DFT results

We ran GGA-PBEsol on bcc lithium metal (initially I-43d) and found that its volume per atom is 20.3 A^3/atom. In experiments on Li (Im-3m), the volume is 21.61 Å³/atom (293 K, diffraction).
When tetragonal ordered AlAs0.5Sb0.5 (P-4m2, tetragonal) (biaxially strained by +1% in the (001) plane) is calculated with PBEsol+SOC, the volume per atom is 26.3 A^3/atom.
We ran GGA-PBE on rock-salt ZrC (Fm-3m) and found that its volume per atom is 13.0 A^3/atom. In the lab, it shows a volume of 12.98 Å³/atom (298 K, diffraction).
We ran LDA on rhombohedral ordered Ga0.5Al0.5Sb (R-3m, rhombohedral) and found that its volume per atom is 22.8 A^3/atom.